Calculated properties

Q: What does GGA-PBE give for Si [Ia-3]?
A: The isotropic shear modulus μ (Hill approximation) is 62.97 GPa, the VRH-averaged elastic modulus E is 151.2 GPa, the structural energy difference relative to the Cmcm form is 66.86 meV atom⁻¹, the VRH Poisson's ratio is 0.201, the hardness (Vickers, empirical estimate) is 9.509 GPa and the longitudinal wave speed c<sub>L</sub> in a polycrystal is 8.173 km s⁻¹.
Experiment gives Si (Fd-3m) a shear modulus of 66.6 GPa (isotropic aggregate from single-crystal elastic data), a Poisson's ratio of 0.23 (substrate, approximate), a Vickers hardness of 12 GPa and a longitudinal speed of sound of 9 km/s (293 K). Experiment gives Si (phase not stated) a Young's modulus of 164 GPa (polycrystal, indentation modulus, as-grown fluidized-bed granules, nanoindentation).

Q: What does PET-OMat-S (machine-learned potential) give for MgCu<sub>2</sub>HfO<sub>4</sub> [P-6m2]?
A: The isotropic shear modulus μ (Hill approximation) is 25.50 GPa, the VRH-averaged elastic modulus E is 71.87 GPa, the single-crystal elastic constant C11 is 164.7 GPa, the single-crystal elastic constant C12 is 132.0 GPa, the single-crystal elastic constant C13 is 95.78 GPa and the single-crystal elastic constant C33 is 211.4 GPa.

Task: estimate the revPBE result for PbCdTe<sub>2</sub> [R-3m].
Answer: isotropic shear modulus μ (Hill approximation) 17.67 GPa, VRH-averaged elastic modulus E 46.10 GPa, single-crystal elastic constant C11 60.54 GPa, single-crystal elastic constant C12 28.89 GPa, single-crystal elastic constant C13 28.67 GPa and single-crystal elastic constant C33 59.32 GPa

Q: What does PET-OMAD-S (machine-learned potential) give for In<sub>4</sub>Ga<sub>2</sub>P<sub>3</sub>Sb<sub>3</sub> [P3m1]?
A: The isotropic shear modulus μ (Hill approximation) is 24.95 GPa, the VRH-averaged elastic modulus E is 64.65 GPa, the single-crystal elastic constant C11 is 90.31 GPa, the single-crystal elastic constant C12 is 35.88 GPa, the single-crystal elastic constant C13 is 30.01 GPa and the single-crystal elastic constant C33 is 102.3 GPa.

Q: What does PET-OMAD-S (machine-learned potential) give for Ga3PAsSb [P3m1]?
A: The isotropic shear modulus μ (Hill approximation) is 34.58 GPa, the VRH-averaged elastic modulus E is 87.25 GPa, the single-crystal elastic constant C11 is 110.3 GPa, the single-crystal elastic constant C12 is 37.38 GPa, the single-crystal elastic constant C13 is 31.54 GPa and the single-crystal elastic constant C33 is 128.1 GPa.

Task: estimate the SevenNet-0 (machine-learned potential) result for ordered Ta<sub>0.5</sub>Nb<sub>0.5</sub>Mo<sub>2</sub> [F-43m].
Answer: isotropic shear modulus μ (Hill approximation) 26.88 GPa, VRH-averaged elastic modulus E 77.22 GPa, single-crystal elastic constant C11 226.2 GPa, single-crystal elastic constant C12 190.8 GPa, single-crystal elastic constant C44 35.55 GPa and VRH Poisson's ratio 0.436

Q: What does GGA-PBE give for InBAsSb [R3m] (remark: doubtful)?
A: The isotropic shear modulus μ (Hill approximation) is 36.04 GPa, the VRH-averaged elastic modulus E is 90.46 GPa, the single-crystal elastic constant C11 is 104.9 GPa, the single-crystal elastic constant C12 is 38.26 GPa, the single-crystal elastic constant C13 is 30.12 GPa and the single-crystal elastic constant C33 is 151.9 GPa.

Task: estimate the PET-MAD-S 1.6 (machine-learned potential) result for LiPb [P4/mmm].
Answer: isotropic shear modulus μ (Hill approximation) 10.30 GPa, VRH-averaged elastic modulus E 28.18 GPa, single-crystal elastic constant C11 47.18 GPa, single-crystal elastic constant C12 29.65 GPa, single-crystal elastic constant C13 29.61 GPa and single-crystal elastic constant C33 47.62 GPa

Q: What does GGA-PBE give for ordered Cd<sub>0.5</sub>Hg<sub>0.5</sub>Se [Pmn2<sub>1</sub>] (remark: doubtful)?
A: The isotropic shear modulus μ (Hill approximation) is 13.00 GPa, the VRH-averaged elastic modulus E is 35.44 GPa, the VRH Poisson's ratio is 0.363, the longitudinal wave speed c<sub>L</sub> in a polycrystal is 3.062 km s⁻¹, the v<sub>t</sub> (polycrystal) is 1.418 km s⁻¹ and the Debye temperature from elastic wave velocities is 152.6 K.

Q: What does GGA-PBEsol give for rock salt lanthanum mononitride?
A: The isotropic shear modulus μ (Hill approximation) is 69.43 GPa, the VRH-averaged elastic modulus E is 176.8 GPa, the single-crystal elastic constant C11 is 221.9 GPa, the single-crystal elastic constant C12 is 84.23 GPa, the single-crystal elastic constant C44 is 69.83 GPa and the VRH Poisson's ratio is 0.274.

Q: What does SevenNet-0 (machine-learned potential) give for Fe2CoPt [Pmmm]?
A: The isotropic shear modulus μ (Hill approximation) is 51.42 GPa, the VRH-averaged elastic modulus E is 138.2 GPa, the VRH Poisson's ratio is 0.344, the longitudinal wave speed c<sub>L</sub> in a polycrystal is 4.181 km s⁻¹, the v<sub>t</sub> (polycrystal) is 2.041 km s⁻¹ and the Debye temperature from elastic wave velocities is 295.7 K.

Task: estimate the MACE-MPA-0 (machine-learned potential) result for CaLaTa<sub>2</sub>O<sub>6</sub> [Fm-3m].
Answer: isotropic shear modulus μ (Hill approximation) 45.77 GPa, VRH-averaged elastic modulus E 127.7 GPa, single-crystal elastic constant C11 372.1 GPa, single-crystal elastic constant C12 119.4 GPa, single-crystal elastic constant C44 19.40 GPa and VRH Poisson's ratio 0.396

Task: estimate the GFN1-xTB (tight binding) result for Sn<sub>3</sub>Ge<sub>8</sub>C [Pm].
Answer: isotropic shear modulus μ (Hill approximation) 20.19 GPa, VRH-averaged elastic modulus E 55.43 GPa, VRH Poisson's ratio 0.373, hardness (Vickers, empirical estimate) 3.049 GPa, longitudinal wave speed c<sub>L</sub> in a polycrystal 4.163 km s⁻¹ and v<sub>t</sub> (polycrystal) 1.876 km s⁻¹

Q: What does MACE-MPA-0 (machine-learned potential) give for Li<sub>2</sub>SbNbO<sub>6</sub> [R-3]?
A: The isotropic shear modulus μ (Hill approximation) is 91.58 GPa, the VRH-averaged elastic modulus E is 223.2 GPa, the single-crystal elastic constant C11 is 252.5 GPa, the single-crystal elastic constant C12 is 55.32 GPa, the single-crystal elastic constant C13 is 84.92 GPa and the single-crystal elastic constant C33 is 233.6 GPa.

Q: What does rev-vdW-DF2 give for α-SnO [P4/nmm]?
A: The isotropic shear modulus μ (Hill approximation) is 24.37 GPa, the VRH-averaged elastic modulus E is 60.58 GPa, the single-crystal elastic constant C11 is 93.53 GPa, the single-crystal elastic constant C12 is 83.70 GPa and the single-crystal elastic constant C13 is 14.22 GPa.

Task: estimate the MACE-MPA-0 (machine-learned potential) result for ZrTa<sub>3</sub>WC<sub>5</sub> [Cm].
Answer: isotropic shear modulus μ (Hill approximation) 202.9 GPa, VRH-averaged elastic modulus E 514.0 GPa, VRH Poisson's ratio 0.267, longitudinal wave speed c<sub>L</sub> in a polycrystal 7.047 km s⁻¹, v<sub>t</sub> (polycrystal) 3.975 km s⁻¹ and Debye temperature from elastic wave velocities 585.7 K

Q: What does MACE-MPA-0+D3(BJ) (machine-learned potential) give for Cd<sub>2</sub>HgZn<sub>3</sub>S<sub>6</sub> [P3m1]?
A: The isotropic shear modulus μ (Hill approximation) is 19.29 GPa, the VRH-averaged elastic modulus E is 52.62 GPa, the single-crystal elastic constant C11 is 90.28 GPa, the single-crystal elastic constant C12 is 52.32 GPa, the single-crystal elastic constant C13 is 45.12 GPa and the single-crystal elastic constant C33 is 118.2 GPa.

Q: What does PET-MAD-S 1.6 (machine-learned potential) give for CdB4Ge [Pmmm]?
A: The isotropic shear modulus μ (Hill approximation) is 45.51 GPa, the VRH-averaged elastic modulus E is 122.1 GPa, the VRH Poisson's ratio is 0.342, the longitudinal wave speed c<sub>L</sub> in a polycrystal is 5.699 km s⁻¹, the v<sub>t</sub> (polycrystal) is 2.796 km s⁻¹ and the Debye temperature from elastic wave velocities is 422.2 K.

Q: What does GFN1-xTB (tight binding) give for B<sub>5</sub>N<sub>3</sub>As<sub>2</sub> [Imm2]?
A: The isotropic shear modulus μ (Hill approximation) is 194.2 GPa, the VRH-averaged elastic modulus E is 459.6 GPa, the VRH Poisson's ratio is 0.184, the longitudinal wave speed c<sub>L</sub> in a polycrystal is 10.27 km s⁻¹ and the v<sub>t</sub> (polycrystal) is 6.391 km s⁻¹.

Task: estimate the PET-MAD-S 1.6 (machine-learned potential) result for Sc3BN4 [I4/mmm].
Answer: isotropic shear modulus μ (Hill approximation) 124.8 GPa, VRH-averaged elastic modulus E 307.4 GPa, single-crystal elastic constant C11 281.6 GPa, single-crystal elastic constant C12 80.24 GPa, single-crystal elastic constant C13 131.3 GPa and single-crystal elastic constant C33 600.9 GPa

Task: estimate the PET-OMat-S (machine-learned potential) result for ordered Ta<sub>0.5</sub>Nb<sub>0.5</sub>VN<sub>2</sub> [Pm].
Answer: isotropic shear modulus μ (Hill approximation) 225.8 GPa and VRH-averaged elastic modulus E 551.6 GPa

Q: What does r²SCAN give for NaBeAs [P6<sub>3</sub>/mmc]?
A: The isotropic shear modulus μ (Hill approximation) is 37.43 GPa, the VRH-averaged elastic modulus E is 89.24 GPa, the single-crystal elastic constant C11 is 165.3 GPa, the single-crystal elastic constant C12 is 35.03 GPa and the single-crystal elastic constant C13 is 9.90 GPa.

Task: estimate the MACE-MPA-0 (machine-learned potential) result for VPtSi [F-43m] (at the lattice parameters of VNiSi).
Answer: isotropic shear modulus μ (Hill approximation) 28.66 GPa, VRH-averaged elastic modulus E 83.86 GPa, single-crystal elastic constant C11 409.5 GPa, single-crystal elastic constant C12 363.0 GPa, single-crystal elastic constant C44 32.95 GPa and VRH Poisson's ratio 0.463

Q: What does PET-MAD-S 1.6+D3(BJ) (machine-learned potential) give for MgGeO3 [R-3] (on the lattice of MgSnO3)?
A: The isotropic shear modulus μ (Hill approximation) is 66.09 GPa, the VRH-averaged elastic modulus E is 160.5 GPa, the single-crystal elastic constant C11 is 226.7 GPa, the single-crystal elastic constant C12 is 71.57 GPa, the single-crystal elastic constant C13 is 15.17 GPa and the single-crystal elastic constant C33 is 196.8 GPa.

Task: estimate the PET-OMat-S (machine-learned potential) result for MnNi<sub>2</sub>TiO<sub>6</sub> [R3].
Answer: isotropic shear modulus μ (Hill approximation) 84.85 GPa, VRH-averaged elastic modulus E 219.0 GPa, single-crystal elastic constant C11 310.8 GPa, single-crystal elastic constant C12 128.5 GPa, single-crystal elastic constant C13 113.3 GPa and single-crystal elastic constant C33 247.2 GPa

Q: What does Stillinger-Weber (force field) give for ordered HgS<sub>0.25</sub>Se<sub>0.75</sub> [Cm]?
A: The isotropic shear modulus μ (Hill approximation) is 20.00 GPa, the VRH-averaged elastic modulus E is 53.56 GPa, the VRH Poisson's ratio is 0.339, the longitudinal wave speed c<sub>L</sub> in a polycrystal is 3.176 km s⁻¹, the v<sub>t</sub> (polycrystal) is 1.568 km s⁻¹ and the Debye temperature from elastic wave velocities is 174.0 K.

Q: What does PET-MAD-S 1.6 (machine-learned potential) give for TaSi3C2Ge2 [P3m1]?
A: The isotropic shear modulus μ (Hill approximation) is 49.41 GPa, the VRH-averaged elastic modulus E is 133.1 GPa, the single-crystal elastic constant C11 is 189.4 GPa, the single-crystal elastic constant C12 is 87.41 GPa, the single-crystal elastic constant C13 is 124.9 GPa and the single-crystal elastic constant C33 is 307.4 GPa.

Task: estimate the SevenNet-0 (machine-learned potential) result for BaAlGaO<sub>3</sub>Cl<sub>2</sub> [P-62c].
Answer: isotropic shear modulus μ (Hill approximation) 24.75 GPa, VRH-averaged elastic modulus E 62.22 GPa, single-crystal elastic constant C11 120.0 GPa, single-crystal elastic constant C12 46.02 GPa, single-crystal elastic constant C13 9.79 GPa and single-crystal elastic constant C33 55.44 GPa

Task: estimate the RPBE result for SrMnO3 [Pm-3m] (remark: not the ground state).
Answer: isotropic shear modulus μ (Hill approximation) 92.74 GPa, VRH-averaged elastic modulus E 227.7 GPa, single-crystal elastic constant C11 240.1 GPa, single-crystal elastic constant C12 88.96 GPa, single-crystal elastic constant C44 106.3 GPa and largest atomic spin magnetic moment 2.781 μ_B
Experimentally, SrMnO3 (Pm-3m) has an ordered moment of 2.6 μB (cubic, for Mn, 77 K).

Q: What does MACE-MPA-0 (machine-learned potential) give for SnGeSi4N8 [Pm]?
A: The isotropic shear modulus μ (Hill approximation) is 76.21 GPa, the VRH-averaged elastic modulus E is 200.7 GPa, the VRH Poisson's ratio is 0.317, the hardness (Vickers, empirical estimate) is 11.51 GPa, the longitudinal wave speed c<sub>L</sub> in a polycrystal is 8.284 km s⁻¹ and the v<sub>t</sub> (polycrystal) is 4.289 km s⁻¹.

Q: What does PET-OMat-S (machine-learned potential) give for Sn<sub>3</sub>N<sub>4</sub> (tritin tetranitride) [I-43d]?
A: The isotropic shear modulus μ (Hill approximation) is 43.47 GPa, the VRH-averaged elastic modulus E is 112.4 GPa, the single-crystal elastic constant C11 is 114.3 GPa, the single-crystal elastic constant C12 is 78.76 GPa and the single-crystal elastic constant C44 is 77.91 GPa.
Measurements on Sn3N4 (γ, spinel, Fd-3m) find a shear modulus of 64 GPa (nanoindentation).

Q: What does MACE-MPA-0 (machine-learned potential) give for CsRbAgAsCl6 [F-43m]?
A: The isotropic shear modulus μ (Hill approximation) is 7.83 GPa, the VRH-averaged elastic modulus E is 21.19 GPa, the single-crystal elastic constant C11 is 34.13 GPa, the single-crystal elastic constant C12 is 19.10 GPa, the single-crystal elastic constant C44 is 8.04 GPa and the VRH Poisson's ratio is 0.353.